As measured, bulk Cr2AlC (MAX phase) has a band gap of 0 eV (metallic, no gap). With HSE12s, we obtain for a (11-20) slab of chromium aluminum carbide (Cr<sub>2</sub>AlC) in R-3m (7.0 Å thin film) a calculated E<sub>gap</sub> of 0.00 eV.
With HSE, we obtain for a (10-10) slab of CmCl<sub>3</sub> in P6<sub>3</sub>/m (6.4 Å thin film) a calculated E<sub>gap</sub> of 5.50 eV.
Calculations on a (110) slab of BeZnTe<sub>2</sub> in I-42d (10.3 Å thin film) with vdW-DF-cx yield a calculated E<sub>gap</sub> of 1.84 eV.
With r²SCAN, we obtain for the (010) surface of Li2NbO3 in C2/m (8.8 Å film) a calculated E<sub>gap</sub> of 1.49 eV.
With AM05, we obtain for a (001) slab of Au<sub>5</sub>In<sub>2</sub> in C2/c (3.8 Å thin film) a calculated E<sub>gap</sub> of 0.00 eV.
With HSE, we obtain for a (010) slab of Hf<sub>2</sub>WTiO<sub>8</sub> in Immm (10.0 Å thin film) a calculated E<sub>gap</sub> of 0.00 eV.
Calculations on a (11-20) slab of CdIn<sub>4</sub>Sb<sub>4</sub>S in R3m (6.8 Å thin film) with r²SCAN yield a calculated E<sub>gap</sub> of 0.69 eV.
Calculations on a (100) slab of Ti<sub>5</sub>WZn<sub>2</sub> in I4/mmm (4.5 Å thin film) with HISS yield a calculated E<sub>gap</sub> of 0.00 eV.
With r²SCAN+rVV10, we obtain for YRuSi in Pnma a calculated E<sub>gap</sub> of 0.00 eV.
With GGA-PBEsol, we obtain for the (100) surface of Hf3Si in I4/mmm (4.1 Å film) a calculated E<sub>gap</sub> of 0.00 eV.
In the lab, bulk RhPdO2 (R-3m) shows a band gap of 0 eV (metallic, no gap). Calculations on a (10-10) slab of RhPdO<sub>2</sub> in R-3m (4.4 Å thin film) with HISS yield a calculated E<sub>gap</sub> of 0.00 eV.
With HSE, we obtain for a (100) slab of VRh<sub>2</sub>Pt in Ama2 (8.6 Å thin film) a calculated E<sub>gap</sub> of 0.00 eV.
Calculations on MoPt<sub>2</sub>Si<sub>2</sub>Ge in Pmc2<sub>1</sub> with HSE yield a calculated E<sub>gap</sub> of 0.00 eV.
With GGA-PBEsol, we obtain for a (110) slab of V<sub>4</sub>MoPt<sub>5</sub> in P4/mmm (7.6 Å thin film) a calculated E<sub>gap</sub> of 0.00 eV.
In experiments on KTa0.5Nb0.5O3 (alloy), the band gap is 3.6 eV. Calculations on K<sub>2</sub>TaNbO<sub>6</sub> in Fm-3m with vdW-DF-cx yield a calculated E<sub>gap</sub> of 1.73 eV.
With HSE, we obtain for a (100) slab of LaCoNiP<sub>2</sub> in I-4m2 (7.6 Å thin film) a calculated E<sub>gap</sub> of 0.00 eV.
With vdW-DF3-opt2, we obtain for Al5P2Sb3 in Imm2 a calculated E<sub>gap</sub> of 0.49 eV.
With B3PW91, we obtain for MgAlGaTe4 in C2 a calculated E<sub>gap</sub> of 2.69 eV.
Calculations on NiPt<sub>2</sub>Ag<sub>5</sub> in Cmmm with r²SCAN yield a calculated E<sub>gap</sub> of 0.00 eV.
Calculations on Hf<sub>2</sub>ZrTi<sub>2</sub>S<sub>10</sub> in C2/m with DFT-LDA yield a calculated E<sub>gap</sub> of 0.26 eV.
Calculations on LaCoRhPt<sub>3</sub> in Imma with DFT-LDA (remark: not the ground state) yield a calculated E<sub>gap</sub> of 0.00 eV.
Calculations on the (010) surface of Sc2GaAlN4 in C2/m (4.6 Å film) with HSE yield a calculated E<sub>gap</sub> of 1.55 eV.
With HSE, we obtain for a (100) slab of CaMnOS in Cmc2<sub>1</sub> (5.6 Å thin film) (remark: not the ground state) a calculated E<sub>gap</sub> of 2.23 eV.
Calculations on a (100) slab of Zr<sub>5</sub>FePt<sub>2</sub> in Pbam (7.2 Å thin film) with HSE yield a calculated E<sub>gap</sub> of 0.00 eV.